Relaxed structures from a DFT study of interstitial Pd in Si2CN4 (Aea2)

They can include metastable forms and reference structures, such as a clean host or a free molecule. Learned potentials proposed many of the starting structures, and made any amorphous part.

A periodic cell (C12N48PdSi24, charge -2), relaxed in r2SCAN with forces of up to 0.21 eV/Å left:
85
Lattice="10.9346 0 0 5.4673 -6.963 -7.2743 5.4673 6.963 -7.2743" pbc="T T T"
C 10.987 -0.04 -14.356
C 16.452 -0.065 -14.282
C 13.561 -0.06 -11.889
C 19.148 -0.007 -11.89
N 13.343 1.13 -11.882
N 19.013 1.191 -11.89
N 13.77 -1.252 -11.849
N 19.28 -1.203 -11.823
Si 13.139 -4.216 -9.69
Si 7.681 -4.138 -9.7
Si 15.838 -2.854 -9.697
Si 10.42 -2.834 -9.7
Si 11.475 2.814 -9.715
Si 16.946 2.794 -9.689
Si 8.761 4.139 -9.689
Si 14.16 4.092 -9.668
N 11.008 1.18 -9.619
N 16.275 -1.229 -9.49
C 10.93 -0.019 -9.511
C 16.436 -0.036 -9.479
N 10.825 -1.216 -9.372
N 16.621 1.156 -9.428
N 11.602 -3.849 -8.952
N 17.086 -3.813 -8.961
N 14.308 -3.128 -8.961
N 7.527 3.183 -8.953
N 15.706 3.736 -8.958
N 8.89 -3.164 -8.94
N 12.997 3.034 -8.914
N 10.262 3.746 -8.913
Si 6.018 -4.193 -7.287
Si 11.477 -4.187 -7.272
Si 8.745 -2.823 -7.261
Si 7.662 2.829 -7.272
Si 15.841 4.122 -7.285
Si 14.198 -2.756 -7.248
Si 13.234 2.594 -7.201
Si 10.454 4.068 -7.234
N 16.16 5.76 -7.055
N 5.842 -5.846 -7.046
N 11.099 -5.825 -6.991
N 8.408 -1.19 -6.984
C 8.207 -0.001 -7.029
N 8.017 1.188 -7.031
N 10.864 5.696 -6.949
N 13.997 -1.206 -6.778
N 13.729 1.094 -6.798
N 7.522 -3.782 -6.524
N 12.97 -3.787 -6.526
N 15.699 -3.33 -6.548
N 10.247 -3.228 -6.514
N 11.644 3.036 -6.524
N 6.178 3.242 -6.534
N 8.907 3.753 -6.516
N 14.333 3.809 -6.528
C 14.332 -0.002 -6.393
C 4.638 0.097 -5.327
N 5.09 1.266 -5.008
Si 13.155 -4.145 -4.858
Si 4.869 -2.713 -4.942
Si 5.877 2.696 -4.9
Si 14.198 4.131 -4.852
Si 7.632 -4.16 -4.848
Si 10.398 -2.877 -4.835
N 5.165 -1.043 -4.819
Si 11.467 2.755 -4.841
Si 8.679 4.06 -4.834
N 10.737 -1.243 -4.573
C 10.941 -0.055 -4.562
N 11.137 1.132 -4.477
N 11.634 -3.823 -4.095
N 6.141 -3.66 -4.108
N 8.909 -3.294 -4.075
N 3.418 -3.178 -4.085
N 7.459 3.048 -4.12
N 12.966 3.178 -4.091
N 10.215 3.714 -4.096
N 4.785 3.81 -4.095
Pd 6.763 -1.135 -3.446
C 7.994 -0.009 -2.337
C 2.785 0.007 -2.184
N 2.628 1.202 -2.167
N 2.934 -1.19 -2.127
N 8.361 -1.223 -2.113
N 8.211 1.19 -2.023

A periodic cell (C24N96PdSi48, charge -3, atomic moments summing to 0.5 μB), relaxed in r2SCAN with forces of up to 0.13 eV/Å left:
169
Lattice="0 -13.9259 0 0 0 -14.5487 10.9346 -6.963 -7.2743" pbc="T T T"
C 10.855 -6.954 -21.567
N 10.652 -8.148 -21.537
N 10.152 -17.016 -21.124
Pd 9.102 -14.098 -20.479
Si 10.31 -16.573 -19.45
Si 7.681 -18.139 -19.418
C 10.623 -13.648 -19.355
Si 8.731 -9.879 -19.43
N 8.326 -8.238 -19.23
C 8.179 -7.041 -19.187
N 10.492 -14.944 -19.147
N 8.026 -5.846 -19.076
N 6.16 -17.77 -18.644
N 8.863 -17.151 -18.646
N 7.504 -10.792 -18.626
N 10.247 -10.165 -18.647
Si 8.699 -16.752 -16.994
Si 7.67 -11.12 -16.955
Si 4.928 -9.801 -16.981
Si 10.407 -9.755 -16.995
Si 6 -4.162 -16.968
C 10.901 -20.828 -16.827
N 10.704 -8.094 -16.773
N 8.264 -15.138 -16.717
C 8.156 -13.938 -16.723
N 5.302 -8.17 -16.731
C 5.453 -6.974 -16.729
N 5.602 -5.78 -16.662
N 8.028 -12.74 -16.632
N 7.506 -17.734 -16.209
N 10.214 -17.071 -16.224
N 6.152 -10.739 -16.208
N 3.409 -10.135 -16.222
N 8.897 -10.142 -16.218
N 4.792 -3.174 -16.221
Si 10.385 -16.713 -14.557
Si 7.661 -18.059 -14.528
Si 4.952 -16.721 -14.547
Si 0.439 -11.059 -14.534
Si 5.986 -11.074 -14.526
Si 8.741 -9.783 -14.541
Si 3.239 -9.747 -14.548
Si 2.228 -4.089 -14.522
N 5.37 -15.096 -14.336
N 10.76 -15.082 -14.301
C 5.49 -13.898 -14.319
N 0.125 -12.722 -14.271
N 5.613 -12.7 -14.258
N 2.909 -8.106 -14.319
N 8.388 -8.146 -14.289
C 8.213 -6.953 -14.299
C 2.774 -6.907 -14.323
N 8.043 -5.76 -14.25
N 2.67 -5.707 -14.292
N 6.148 -17.695 -13.787
N 8.879 -17.082 -13.798
N 1.988 -10.68 -13.814
N 7.503 -10.715 -13.781
N 4.754 -10.117 -13.791
N 10.256 -10.141 -13.795
N 0.723 -3.753 -13.773
N 3.442 -3.102 -13.783
Si 8.723 -16.736 -12.114
Si 7.642 -11.092 -12.092
Si 2.153 -10.983 -12.127
Si 4.942 -9.757 -12.101
Si 10.409 -9.791 -12.116
Si 0.598 -4.165 -12.081
Si 5.963 -4.077 -12.088
Si 3.315 -2.692 -12.095
N 8.395 -15.104 -11.861
N 2.935 -14.977 -11.946
C 8.203 -13.914 -11.883
C 2.726 -13.793 -11.901
N 8.042 -12.72 -11.882
N 10.794 -8.158 -11.875
N 5.357 -8.12 -11.89
C 5.452 -6.915 -11.891
N 2.49 -12.611 -11.829
N 5.553 -5.712 -11.847
N 0.521 -5.794 -11.689
N 7.508 -17.708 -11.391
N 10.244 -17.108 -11.387
N 6.127 -10.758 -11.359
N 0.645 -10.575 -11.408
N 8.897 -10.141 -11.372
N 3.398 -10.038 -11.388
N 2.088 -3.631 -11.35
N 4.822 -16.963 -11.344
Si 0.507 -11.014 -9.755
Si 7.649 -18.071 -9.707
Si 10.37 -16.75 -9.699
Si 8.747 -9.776 -9.684
Si 3.273 -9.701 -9.699
Si 2.279 -4.028 -9.692
Si 5.065 -16.527 -9.62
N 0.149 -12.671 -9.557
Si 5.995 -11.217 -9.64
N 10.796 -15.126 -9.468
N 8.509 -8.124 -9.476
C 8.29 -6.943 -9.512
N 8.104 -5.756 -9.505
N 2.908 -8.06 -9.435
C 2.786 -6.856 -9.449
N 2.682 -5.654 -9.379
N 5.595 -15.072 -9.228
N 5.733 -12.743 -9.187
N 6.126 -17.814 -8.975
N 8.87 -17.112 -8.986
N 2.013 -10.658 -8.974
N 7.504 -10.638 -8.954
N 4.765 -10.125 -8.966
N 10.273 -10.152 -8.941
N 0.729 -3.691 -8.95
N 3.469 -3.04 -8.942
C 6.183 -13.95 -8.791
C 7.29 -14.022 -7.816
Si 8.555 -16.622 -7.333
N 7.743 -15.192 -7.259
N 7.928 -12.924 -7.251
Si 7.646 -11.278 -7.348
Si 2.187 -11.075 -7.314
Si 4.951 -9.818 -7.289
Si 6.003 -4.183 -7.293
Si 0.569 -4.098 -7.294
Si 3.322 -2.758 -7.272
Si 10.382 -9.823 -7.249
N 2.502 -12.714 -7.088
C 0.013 -6.927 -7.073
N 0.201 -5.737 -7.058
C 2.744 -13.894 -7.03
N 5.297 -8.189 -6.982
C 5.437 -6.992 -7.017
N 5.565 -5.795 -6.974
N 2.946 -15.075 -6.886
N 7.528 -17.825 -6.538
N 6.16 -10.764 -6.52
N 0.678 -10.712 -6.538
N 8.894 -10.312 -6.528
N 3.416 -10.155 -6.53
N 2.071 -3.735 -6.532
N 4.802 -3.201 -6.51
Si 0.528 -11.091 -4.865
Si 6.003 -11.146 -4.868
Si 3.272 -9.796 -4.859
Si 2.22 -4.13 -4.866
Si 4.971 -16.773 -4.848
C 5.479 -13.96 -4.594
C 0.017 -13.927 -4.641
N 5.587 -12.758 -4.563
N 0.181 -12.732 -4.629
N 2.913 -8.159 -4.59
C 2.746 -6.965 -4.641
N 2.577 -5.771 -4.634
N 5.339 -15.156 -4.528
N 2.037 -10.739 -4.097
N 4.778 -10.17 -4.101
N 0.709 -3.782 -4.096
N 3.442 -3.191 -4.095
Si 2.176 -11.095 -2.414
Si 0.553 -4.145 -2.411
Si 3.283 -2.815 -2.428
N 2.919 -15.107 -2.179
C 2.744 -13.915 -2.201
N 2.571 -12.723 -2.167
C 0.028 -6.97 -2.196
N 0.23 -5.781 -2.168
N 0.66 -10.755 -1.678
N 2.066 -3.76 -1.664

A periodic cell (C12N48PdSi24, charge -3, atomic moments summing to 0.6 μB), relaxed in r2SCAN with forces of up to 0.28 eV/Å left:
85
Lattice="10.9346 0 0 5.4673 -6.963 -7.2743 5.4673 6.963 -7.2743" pbc="T T T"
C 11.411 0.047 -14.319
C 15.861 0.064 -14.325
C 13.676 -0.07 -12.338
C 19.071 -0.017 -11.862
N 13.506 1.143 -11.888
N 18.869 1.169 -11.853
N 19.264 -1.206 -11.769
N 13.815 -1.179 -11.709
Si 7.647 -4.207 -9.658
Si 13.117 -4.124 -9.695
Si 10.383 -2.822 -9.685
Si 15.849 -2.8 -9.695
Si 11.447 2.834 -9.685
Si 16.903 2.861 -9.682
Si 8.715 4.19 -9.705
Si 14.18 4.156 -9.702
C 10.921 0.008 -9.452
C 16.369 0.029 -9.461
N 10.732 -1.183 -9.441
N 16.236 -1.168 -9.414
N 11.092 1.2 -9.386
N 16.519 1.227 -9.432
N 11.609 -3.766 -8.94
N 17.064 -3.755 -8.943
N 8.865 -3.174 -8.946
N 14.332 -3.155 -8.936
N 7.49 3.204 -8.944
N 12.964 3.203 -8.932
N 10.223 3.788 -8.943
N 15.69 3.826 -8.937
Si 5.943 -4.168 -7.261
Si 11.404 -4.221 -7.265
Si 8.706 -2.809 -7.269
Si 14.16 -2.803 -7.259
Si 7.645 2.863 -7.264
Si 13.129 2.881 -7.251
Si 10.391 4.249 -7.264
Si 15.904 4.29 -7.261
Pd 8.203 -6.529 -7.067
N 8.375 -1.16 -7.051
C 8.179 0.028 -7.065
N 5.391 5.854 -7.071
N 11.076 -5.801 -7.05
N 5.415 -5.726 -6.991
N 13.759 -1.163 -7.022
C 13.641 0.039 -7.037
N 7.983 1.215 -7.025
N 13.519 1.239 -6.994
N 10.859 5.816 -7.045
N 12.935 -3.765 -6.52
N 7.461 -3.71 -6.513
N 10.227 -3.142 -6.523
N 15.688 -3.116 -6.529
N 6.122 3.183 -6.518
N 11.603 3.204 -6.517
N 8.876 3.784 -6.516
N 14.362 3.839 -6.513
Si 7.659 -4.23 -4.86
Si 13.104 -4.152 -4.857
Si 4.921 -2.839 -4.843
Si 10.36 -2.822 -4.846
Si 5.991 2.825 -4.847
Si 11.45 2.836 -4.847
Si 14.181 4.144 -4.831
Si 8.706 4.215 -4.844
N 5.307 -1.204 -4.575
N 10.688 -1.181 -4.564
C 5.452 -0.008 -4.602
C 10.885 0.007 -4.614
N 5.607 1.19 -4.583
N 11.063 1.199 -4.62
N 6.143 -3.798 -4.091
N 11.602 -3.754 -4.089
N 3.418 -3.239 -4.098
N 8.857 -3.202 -4.094
N 12.976 3.142 -4.083
N 7.507 3.167 -4.102
N 4.764 3.779 -4.087
N 10.231 3.783 -4.088
N 2.869 -1.154 -2.429
N 8.311 -1.179 -2.225
C 8.178 0.018 -2.206
N 8.044 1.215 -2.171
N 2.534 1.17 -2.029
C 2.721 -0.075 -1.796

A periodic cell (C12N48PdSi24, charge -3, atomic moments summing to 0.5 μB), relaxed in r2SCAN with forces of up to 0.16 eV/Å left:
85
Lattice="10.9346 0 0 5.4673 -6.963 -7.2743 5.4673 6.963 -7.2743" pbc="T T T"
C 16.591 -0.027 -14.444
C 10.878 -0.016 -14.307
N 13.909 -1.222 -11.9
C 13.585 -0.068 -11.94
C 19.093 -0.085 -11.857
N 13.221 1.079 -11.919
N 18.992 1.12 -11.851
N 19.203 -1.287 -11.785
Si 14.251 4.233 -9.791
Si 13.262 -4.309 -9.725
Si 7.64 -4.228 -9.676
Si 10.447 -2.93 -9.661
Si 15.848 -2.849 -9.694
Si 11.492 2.789 -9.685
Si 16.905 2.802 -9.704
Si 8.727 4.066 -9.675
C 11.015 -0.079 -9.456
N 11.234 1.111 -9.451
N 16.547 1.164 -9.453
N 10.803 -1.27 -9.416
N 16.268 -1.227 -9.376
C 16.404 -0.032 -9.45
N 11.665 -3.933 -8.951
N 17.078 -3.799 -8.925
N 8.901 -3.268 -8.935
N 14.322 -3.124 -8.935
N 7.489 3.129 -8.932
N 12.979 3.265 -8.94
N 10.212 3.646 -8.912
N 15.697 3.732 -8.921
Pd 12.328 5.838 -8.293
Si 5.976 -4.163 -7.263
Si 8.759 -2.878 -7.255
Si 14.169 -2.84 -7.262
Si 7.645 2.78 -7.254
Si 13.106 2.805 -7.269
Si 15.829 4.114 -7.263
Si 11.454 -4.234 -7.25
N 13.585 1.169 -7.17
Si 10.429 4.076 -7.23
C 13.666 -0.027 -7.051
N 5.567 -5.784 -6.992
N 8.326 -1.249 -7.04
C 8.15 -0.057 -7.043
N 7.939 1.13 -7.021
N 5.267 5.749 -6.988
N 10.704 5.732 -6.967
N 13.777 -1.223 -6.903
N 10.93 -5.791 -6.834
N 12.991 -3.856 -6.517
N 7.504 -3.832 -6.524
N 15.702 -3.182 -6.509
N 10.287 -3.149 -6.526
N 11.59 3.026 -6.472
N 6.133 3.167 -6.511
N 8.883 3.71 -6.511
N 14.334 3.73 -6.479
Si 7.635 -4.217 -4.851
Si 13.116 -4.205 -4.841
Si 4.912 -2.842 -4.83
Si 10.394 -2.755 -4.797
Si 11.336 2.539 -4.755
Si 5.997 2.818 -4.83
Si 14.13 4.04 -4.799
Si 8.753 4.093 -4.836
N 5.241 -1.205 -4.569
C 5.45 -0.017 -4.602
N 5.638 1.172 -4.597
N 10.806 1.075 -4.354
N 10.591 -1.253 -4.239
N 6.132 -3.799 -4.088
N 11.621 -3.833 -4.101
N 8.906 -3.401 -4.109
N 3.41 -3.243 -4.081
N 12.945 3.018 -4.082
N 7.477 3.221 -4.093
N 4.744 3.733 -4.07
N 10.267 3.807 -4.095
C 10.168 -0.022 -3.875
C 9.03 0.071 -2.904
N 8.568 1.241 -2.458
N 8.439 -1.088 -2.393
N 2.938 -1.259 -2.141
C 2.714 -0.075 -2.128
N 2.508 1.111 -2.037

A periodic cell (C24N96PdSi48, charge -1, atomic moments summing to 0.7 μB), relaxed in r2SCAN with forces of up to 0.12 eV/Å left:
169
Lattice="0 -13.9259 0 0 0 -14.5487 10.9346 -6.963 -7.2743" pbc="T T T"
N 10.755 -8.145 -21.57
N 10.236 -17.111 -21.076
Si 7.667 -18.071 -19.401
Si 10.398 -16.747 -19.409
Si 8.741 -9.785 -19.4
C 8.208 -6.963 -19.159
N 10.771 -15.122 -19.139
N 8.385 -8.155 -19.136
N 8.033 -5.771 -19.121
N 8.884 -17.102 -18.655
N 7.513 -10.738 -18.648
N 10.25 -10.156 -18.644
Si 8.735 -16.743 -16.98
Si 7.665 -11.094 -16.971
Si 4.931 -9.762 -16.981
Si 10.405 -9.799 -16.968
Si 5.994 -4.121 -16.967
N 8.393 -15.107 -16.722
C 8.208 -13.916 -16.744
N 8.03 -12.724 -16.711
N 10.811 -8.182 -16.702
N 5.308 -8.135 -16.735
C 5.461 -6.939 -16.744
N 5.619 -5.745 -16.697
N 7.507 -17.686 -16.222
N 10.24 -17.142 -16.237
N 6.153 -10.719 -16.231
N 3.417 -10.11 -16.231
N 8.888 -10.136 -16.218
N 4.786 -3.145 -16.219
Si 10.398 -16.764 -14.566
Si 0.526 -11.088 -14.572
Si 5.996 -11.081 -14.552
Si 3.26 -9.749 -14.554
Si 2.213 -4.122 -14.552
Si 7.673 -18.042 -14.543
Si 4.939 -16.714 -14.539
Si 8.728 -9.77 -14.539
N 10.826 -15.127 -14.438
N 5.311 -15.092 -14.276
C 0.001 -13.915 -14.329
C 5.454 -13.896 -14.325
N 0.182 -12.724 -14.3
N 5.573 -12.698 -14.339
N 2.883 -8.128 -14.288
N 8.382 -8.136 -14.29
C 2.746 -6.93 -14.312
C 8.204 -6.943 -14.32
N 8.031 -5.751 -14.297
N 2.634 -5.731 -14.258
N 6.156 -17.69 -13.798
N 8.893 -17.082 -13.802
N 2.042 -10.724 -13.814
N 7.508 -10.731 -13.803
N 4.778 -10.108 -13.806
N 10.248 -10.129 -13.793
N 0.7 -3.764 -13.794
N 3.422 -3.141 -13.794
Si 8.715 -16.688 -12.11
Si 7.672 -11.168 -12.129
Si 2.2 -11.098 -12.143
Si 4.941 -9.769 -12.124
Si 10.402 -9.778 -12.108
Si 0.542 -4.144 -12.129
Si 6.008 -4.13 -12.12
Si 3.271 -2.808 -12.114
C 10.921 -20.879 -11.884
N 8.172 -15.136 -11.861
C 2.729 -13.921 -11.888
C 8.497 -13.903 -11.853
N 7.864 -12.798 -11.929
N 2.567 -12.727 -11.89
C 0.006 -6.966 -11.902
C 5.437 -6.945 -11.894
N 0.176 -5.773 -11.869
N 5.579 -5.748 -11.883
N 2.881 -15.115 -11.822
N 5.283 -8.139 -11.845
N 10.766 -8.149 -11.839
Pd 10.473 -13.412 -11.73
N 7.532 -17.752 -11.383
N 10.247 -17.073 -11.383
N 0.686 -10.749 -11.386
N 6.16 -10.722 -11.379
N 8.89 -10.162 -11.377
N 3.42 -10.142 -11.382
N 2.053 -3.786 -11.367
N 4.789 -3.157 -11.37
C 10.824 -13.891 -9.785
Si 7.677 -18.084 -9.704
Si 4.938 -16.737 -9.693
Si 10.395 -16.656 -9.704
Si 0.534 -11.123 -9.715
Si 6.004 -11.11 -9.716
Si 3.268 -9.793 -9.706
Si 8.739 -9.802 -9.705
Si 2.2 -4.156 -9.694
C 5.457 -13.924 -9.457
N 0.18 -12.754 -9.455
C 2.732 -6.975 -9.459
C 8.184 -6.982 -9.458
C 0.025 -0.023 -9.471
N 5.285 -15.116 -9.387
N 5.602 -12.728 -9.444
N 2.893 -8.168 -9.434
N 8.356 -8.175 -9.45
N 2.567 -5.781 -9.417
N 8.005 -5.79 -9.4
N 10.733 -15.072 -9.315
N 6.154 -17.714 -8.956
N 8.887 -17.119 -8.954
N 2.046 -10.759 -8.958
N 7.515 -10.762 -8.951
N 4.782 -10.145 -8.957
N 10.253 -10.144 -8.951
N 3.417 -3.187 -8.95
N 0.676 -3.82 -8.939
Si 8.728 -16.747 -7.29
Si 2.2 -11.11 -7.279
Si 7.675 -11.12 -7.278
Si 4.938 -9.787 -7.284
Si 10.404 -9.779 -7.282
Si 0.525 -4.146 -7.255
Si 6 -4.146 -7.281
Si 3.264 -2.823 -7.277
N 2.885 -15.125 -7.003
N 8.321 -15.135 -6.99
C 2.731 -13.93 -7.038
C 8.187 -13.938 -7.03
N 2.575 -12.735 -7.012
N 8.03 -12.742 -6.989
N 5.302 -8.159 -7.014
C 0.002 -6.973 -7.039
C 5.46 -6.965 -7.04
N 5.614 -5.77 -7.003
N 0.126 -5.769 -6.899
N 7.511 -17.72 -6.527
N 0.69 -10.74 -6.527
N 6.158 -10.746 -6.528
N 3.422 -10.147 -6.532
N 8.892 -10.15 -6.524
N 2.048 -3.79 -6.524
N 4.78 -3.176 -6.529
Si 4.943 -16.736 -4.855
Si 6 -11.096 -4.852
Si 3.263 -9.78 -4.859
Si 0.512 -11.086 -4.843
Si 2.21 -4.125 -4.842
N 5.332 -15.11 -4.609
C 5.477 -13.914 -4.619
N 0.145 -12.721 -4.598
N 5.622 -12.719 -4.569
N 2.904 -8.148 -4.607
C 2.739 -6.955 -4.62
N 2.582 -5.758 -4.586
N 6.155 -17.702 -4.098
N 2.043 -10.738 -4.109
N 4.779 -10.13 -4.107
N 0.704 -3.769 -4.091
N 3.43 -3.159 -4.099
Si 2.185 -11.074 -2.425
Si 0.537 -4.193 -2.402
Si 3.269 -2.788 -2.422
N 2.93 -15.079 -2.187
C 2.745 -13.889 -2.197
N 2.567 -12.698 -2.153
N 0.277 -5.795 -2.03
N 0.674 -10.72 -1.691
N 2.054 -3.737 -1.669

A periodic cell (C12N48PdSi24, charge -1, atomic moments summing to 0.6 μB), relaxed in r2SCAN with forces of up to 0.20 eV/Å left:
85
Lattice="10.9346 0 0 5.4673 -6.963 -7.2743 5.4673 6.963 -7.2743" pbc="T T T"
C 10.943 -0.02 -14.332
C 16.354 -0.073 -13.857
N 13.666 -1.286 -11.854
N 19.425 -1.132 -11.857
C 13.592 -0.079 -11.874
C 19.234 0.059 -11.862
Pd 16.302 0.474 -11.888
N 13.334 1.103 -11.835
N 19.112 1.262 -11.806
C 16.346 -0.076 -9.909
Si 13.145 -4.211 -9.66
Si 7.671 -4.134 -9.691
Si 10.435 -2.867 -9.652
Si 15.873 -2.783 -9.681
Si 11.452 2.781 -9.675
Si 16.928 2.758 -9.711
Si 8.733 4.143 -9.671
Si 14.202 4.074 -9.689
N 16.53 1.154 -9.57
N 10.868 -1.255 -9.358
C 10.968 -0.052 -9.421
N 11.071 1.149 -9.418
N 16.218 -1.191 -9.31
N 11.616 -3.891 -8.91
N 17.09 -3.799 -8.941
N 8.899 -3.189 -8.927
N 14.353 -3.212 -8.936
N 12.978 3.124 -8.929
N 7.511 3.153 -8.946
N 10.238 3.744 -8.93
N 15.716 3.742 -8.936
Si 6 -4.16 -7.271
Si 8.735 -2.838 -7.251
Si 14.21 -2.824 -7.269
Si 7.67 2.793 -7.272
Si 15.885 4.119 -7.271
Si 10.406 4.173 -7.259
Si 11.463 -4.221 -7.207
Si 13.143 2.81 -7.243
N 10.757 5.799 -7.193
N 5.606 -5.785 -7.021
N 8.305 -1.231 -6.976
N 13.827 -1.201 -6.979
C 8.157 -0.035 -7.024
C 13.692 -0.003 -7.005
N 8.011 1.16 -7.002
N 13.544 1.193 -6.956
N 5.343 5.745 -7.04
N 11.068 -5.784 -6.768
N 7.525 -3.836 -6.513
N 12.999 -3.789 -6.512
N 10.261 -3.158 -6.516
N 15.724 -3.194 -6.507
N 6.161 3.159 -6.501
N 11.629 3.183 -6.507
N 8.892 3.741 -6.508
N 14.366 3.795 -6.507
Si 7.655 -4.209 -4.836
Si 13.17 -4.095 -4.833
Si 4.961 -2.823 -4.834
Si 10.394 -2.806 -4.838
Si 5.994 2.798 -4.826
Si 11.481 2.84 -4.83
Si 8.716 4.087 -4.832
Si 14.23 4.182 -4.831
N 5.409 -1.214 -4.597
N 10.604 -1.146 -4.572
C 5.478 -0.012 -4.615
C 10.907 0.021 -4.593
N 5.545 1.191 -4.572
N 11.199 1.191 -4.556
N 6.154 -3.808 -4.075
N 11.672 -3.679 -4.083
N 8.901 -3.274 -4.086
N 3.439 -3.115 -4.085
N 7.522 3.084 -4.074
N 12.99 3.243 -4.082
N 4.798 3.785 -4.067
N 10.237 3.77 -4.086
N 8.34 -1.263 -2.185
C 8.208 -0.065 -2.174
C 2.737 -0.001 -2.183
N 2.593 1.196 -2.204
N 2.868 -1.199 -2.114
N 8.088 1.134 -2.112

A periodic cell (C12N48PdSi24), relaxed in r2SCAN with forces of up to 0.11 eV/Å left:
85
Lattice="10.9346 0 0 5.4673 -6.963 -7.2743 5.4673 6.963 -7.2743" pbc="T T T"
C 10.926 0.012 -14.336
C 16.359 0.033 -14.309
N 13.805 -1.193 -11.946
N 19.336 -1.164 -11.873
C 13.673 0.004 -11.896
C 19.179 0.029 -11.9
N 19.026 1.224 -11.866
N 13.536 1.199 -11.79
Si 7.671 -4.145 -9.719
Si 13.153 -4.131 -9.696
Si 10.413 -2.821 -9.704
Si 15.882 -2.799 -9.7
Si 11.474 2.818 -9.703
Si 16.929 2.825 -9.726
Si 8.743 4.16 -9.71
Si 14.204 4.163 -9.713
C 10.924 0.004 -9.452
N 10.751 -1.189 -9.421
N 16.234 -1.173 -9.432
C 16.404 0.018 -9.449
N 11.086 1.198 -9.419
N 16.572 1.211 -9.397
N 11.638 -3.776 -8.954
N 17.104 -3.761 -8.952
N 8.915 -3.231 -8.96
N 14.366 -3.156 -8.954
N 7.514 3.187 -8.979
N 12.993 3.183 -8.964
N 10.258 3.794 -8.96
N 15.722 3.802 -8.969
Si 5.996 -4.14 -7.281
Si 11.466 -4.112 -7.275
Si 8.717 -2.861 -7.297
Si 14.21 -2.793 -7.277
Si 7.639 2.821 -7.315
Si 13.154 2.845 -7.284
Si 10.412 4.162 -7.288
Si 15.881 4.162 -7.293
N 8.126 -1.274 -7.199
C 8.109 -0.071 -7.118
N 7.928 1.144 -7.072
N 5.559 -5.751 -7.032
N 11.078 -5.738 -6.994
N 13.842 -1.168 -7.012
C 13.674 0.026 -7.035
N 13.507 1.219 -7
N 5.353 5.775 -7.028
N 10.69 5.806 -7.015
N 7.528 -3.847 -6.53
N 12.986 -3.761 -6.533
N 10.249 -3.115 -6.539
N 15.73 -3.15 -6.531
N 6.155 3.186 -6.535
N 11.655 3.239 -6.525
N 8.899 3.725 -6.537
N 14.372 3.813 -6.538
Pd 9.55 1.233 -5.697
Si 13.143 -4.127 -4.859
Si 4.948 -2.807 -4.852
Si 6.006 2.83 -4.855
Si 8.741 4.142 -4.859
Si 14.221 4.172 -4.86
Si 7.683 -4.149 -4.844
Si 10.423 -2.778 -4.849
Si 11.488 2.834 -4.848
C 10.845 -0.006 -4.674
N 5.341 -1.187 -4.57
C 5.485 0.009 -4.611
N 5.63 1.206 -4.59
N 10.963 -1.223 -4.479
N 11.229 1.184 -4.459
N 6.158 -3.792 -4.107
N 11.608 -3.827 -4.132
N 3.423 -3.147 -4.112
N 8.888 -3.139 -4.121
N 7.521 3.189 -4.099
N 13.001 3.22 -4.108
N 4.8 3.807 -4.111
N 10.265 3.822 -4.105
N 8.348 -1.182 -2.151
C 2.722 -0.003 -2.195
C 8.212 0.015 -2.187
N 2.53 1.184 -2.2
N 8.071 1.211 -2.153
N 2.917 -1.19 -2.119

A periodic cell (C12N48PdSi24, charge +2), relaxed in HSE06:
85
Lattice="10.9346 0 0 5.4673 -6.963 -7.2743 5.4673 6.963 -7.2743" pbc="T T T"
C 16.389 -0.006 -14.349
C 10.933 0.012 -14.232
N 13.929 -0.995 -11.949
C 13.755 0.187 -11.901
N 18.908 1.091 -11.854
N 19.238 -1.291 -11.778
C 19.074 -0.1 -11.842
N 13.601 1.371 -11.805
Si 7.612 -4.239 -9.699
Si 13.136 -4.023 -9.711
Si 10.375 -2.888 -9.728
Si 15.87 -2.791 -9.663
Si 11.462 2.787 -9.712
Si 16.889 2.803 -9.669
Si 8.707 4.073 -9.692
Si 14.192 4.186 -9.652
N 10.747 -1.244 -9.573
C 10.951 -0.058 -9.581
N 11.155 1.127 -9.551
N 16.267 -1.183 -9.363
C 16.351 0.012 -9.405
N 16.435 1.209 -9.379
N 8.87 -3.278 -8.975
N 11.618 -3.828 -8.944
N 17.056 -3.814 -8.936
N 14.351 -3.155 -8.905
N 7.503 3.083 -8.938
N 12.962 3.209 -8.945
N 10.215 3.704 -8.946
N 15.712 3.845 -8.931
Si 11.446 -4.168 -7.26
Si 8.733 -2.852 -7.33
N 8.414 -1.141 -7.294
Si 7.674 2.849 -7.258
Si 13.101 2.803 -7.27
Si 10.389 4.15 -7.298
Si 5.977 -4.133 -7.247
Si 14.162 -2.815 -7.228
Si 15.844 4.17 -7.241
C 8.289 0.015 -7.104
N 10.82 5.765 -7.113
N 11.031 -5.776 -7.001
C 13.595 -0.019 -7.012
N 13.431 1.168 -7.018
N 5.654 -5.765 -6.942
N 13.748 -1.207 -6.94
N 5.276 5.788 -6.924
N 8.197 1.215 -6.788
N 12.964 -3.837 -6.509
N 7.483 -3.675 -6.508
N 10.232 -3.156 -6.525
N 15.693 -3.153 -6.505
N 6.141 3.164 -6.531
N 11.576 3.166 -6.524
N 14.324 3.758 -6.52
N 8.863 3.854 -6.518
Si 11.336 2.828 -4.863
Si 6.018 2.861 -4.857
Si 8.724 4.329 -4.86
Si 13.114 -4.23 -4.836
Si 7.679 -4.005 -4.832
Si 4.887 -2.815 -4.837
Si 10.43 -2.815 -4.846
Si 14.111 4.046 -4.839
N 10.917 -1.155 -4.658
C 10.768 0.019 -4.702
N 6.248 1.105 -4.654
Pd 8.359 1.118 -4.73
N 10.516 1.236 -4.708
N 5.22 -1.095 -4.601
C 5.689 -0.012 -4.645
N 11.602 -3.806 -4.078
N 6.161 -3.679 -4.084
N 3.399 -3.234 -4.096
N 8.881 -2.983 -4.086
N 12.882 3.03 -4.118
N 7.443 3.457 -4.068
N 4.684 3.59 -4.097
N 10.203 3.862 -4.079
N 8.217 1.252 -2.647
C 8.281 0.063 -2.296
C 2.666 -0.089 -2.173
N 2.471 1.094 -2.157
N 2.854 -1.272 -2.146
N 8.371 -1.092 -2.052
